Calculated properties

Calculations on TiAl2 (P6_3/mmc) with r2SCAN yield a density of 3.57 g/cm^3, an energy above the lowest-energy combination of other phases of 78 meV atom⁻¹, an E_coh per atom of 4.35 eV/atom and a DOS at the Fermi level of 0.27 per eV per atom. In experiments on TiAl2 (I41/amd), the density is 3.512 g/cm³ (X-ray density).
With a study of an altermagnet's splitting in HSE06 (with r²SCAN's k-mesh correction), we obtain for BaMnRuH6 (Fdd2) a HSE06 mean altermagnetic band splitting of 0.060 eV.
With r²SCAN+U, we obtain for beta-Li2TiO3 (C2/c) a formation enthalpy of -2.88 eV/atom. In the lab, it shows a formation enthalpy of -2.884 eV/atom (298 K, Kubaschewski's thermochemical tables).
Calculations on Cs4CuCl5 (Amm2) with HSE06 yield a computed smallest direct gap of 4.92 eV.